DFT results

SrPtGa3 (#63), (100)-oriented surface, d_slab = 9.4 Å
functional: hybrid DFT (HSE06)
remark: doubtful
electronic density of states near the Fermi level (within about 0.2 eV): 0.344 states/eV per atom

ScIn3Al4N8 (#5), Sc_In× defect (site 2 of 2), 32-atom simulation cell
functional: hybrid DFT (HSE06)
average nearest-neighbor outward relaxation at the defect site: -0.054 Å
greatest distance moved by any host atom: 0.057 Å

ZrTeS4, Zr_Te× defect in a sheet, 36-atom simulation cell
functional: DFT (PBEsol)
VBM depth below vacuum: 6.2 eV

CuZnF5 (C2/c), O substituting for F (site 1 of 3), 1 in 20
functional: DFT (PBEsol)
remark: not the ground state; doubtful
energy of substitution: 2.5 eV

Pt6Al3In5Si (#146)
functional: DFT (r2SCAN)
bulk modulus B_0: 135 GPa

Sc4Ru2PdGa (#166), (11-20)-oriented surface, d_slab = 6.8 Å
functional: DFT (r2SCAN)
electronic density of states near the Fermi level (within about 0.2 eV): 0.660 states/eV per atom

Mn3Rh (#221), (111)-oriented surface, d_slab = 4.1 Å
functional: PET-OMat-S (machine-learned potential)
surface energy γ: 2.2 J m⁻²

Cs2BaCd2Te4 (C2/m), (010) surface, 4.7 Å film
functional: hybrid DFT (HSE06)
calculated energy gap: 2.7 eV

Po6Bi4As2Se3 (C2/m)
functional: r2SCAN+D3(BJ)
volume per atom: 33 A^3/atom

RbCuO2 (#15)
functional: MACE-MPA-0 (machine-learned potential)
volume per atom: 20 A^3/atom
measured: RbCuO2 (Cmcm): volume 19.50 Å³/atom (diffraction)

Cu2ZnGa2Se4S (Cm)
functional: hybrid DFT (HSE06)
remark: doubtful: it includes the strain energy of another functional's geometry
formation energy referenced to the Cm phases of Cu2ZnGa2S5 and Cu2ZnGa2Se5: 8.509 meV per atom

Mg4PdZn2 (#166), Mn_Mg defect (7-fold site), 1 in every 16 substituted
functional: r2SCAN+rVV10
electronic density of states near the Fermi level (within about 0.4 eV): 0.326 states/eV per atom
spin polarization near the Fermi level: -7.44 %
total magnetic moment per cell: 4.186 μB
largest local spin magnetic moment μ_spin: 4.188 μB

RbK3Na2As2 (#156), (11-20)-oriented surface, d_slab = 10.6 Å
functional: r2SCAN+rVV10
surface energy γ: 0.4 J m⁻²

AgCu4In (#216), In_Cu× defect, 24-atom simulation cell
functional: r2SCAN+D3(BJ)
electronic density of states near the Fermi level (within about 0.4 eV): 0.324 states/eV per atom

Ni6Zn2C (Fm-3m), neutral Ni vacancy, 36-atom cell
functional: DFT (r2SCAN)
electronic density of states near the Fermi level (within about 0.4 eV): 0.426 states/eV per atom

Rb3RhCl5F (#8)
functional: DFT (LDA)
remark: doubtful: it includes the strain energy of another functional's geometry
ΔE_f: -1.8 eV atom⁻¹

CdZn2O3 (#9), (010)-oriented surface, d_slab = 5.0 Å
functional: HISS
calculated energy gap: 3.1 eV

Sr2Bi2O2Te3 (#12)
functional: MACE-MPA-0 (machine-learned potential)
bulk modulus B_0: 26 GPa

Ba5Bi2O2 (#12), Sn_Bi defect, 1 in every 8 substituted
functional: DFT (r2SCAN)
total magnetic moment per cell: 1 μB
largest local spin magnetic moment μ_spin: 0.360 μB

Mg2NiBr6 (#12), sheet, 2 layers thick
functional: HSE06+D3
average distance from each atom to its closest neighbor: 2.610 Å
vertical distance between the top and bottom atoms: 9.487 Å
average spacing between neighboring layers: 6.454 Å

SrMg2Ag4 (#139), (100)-oriented surface, d_slab = 3.6 Å
functional: DFT (PBEsol)
work function φ: 4.3 eV

CaCrF5 (#15), O_F defect (site 2 of 3), 1 in every 20 substituted
functional: DFT (LDA)
total magnetic moment per cell: 11 μB
largest local spin magnetic moment μ_spin: 2.948 μB

MgSc3Pd2 (#123)
functional: hybrid DFT (HSE06)
electronic density of states near the Fermi level (within about 0.2 eV): 0.521 states/eV per atom

Cd6ZnS4Se3 (#160), V_Se× defect (site 3 of 3), 42-site supercell, all Δμ = 0 relative to the elemental phases
functional: hybrid DFT (HSE06)
remark: doubtful: it includes the strain energy of another functional's geometry
energy of formation: 2.9 eV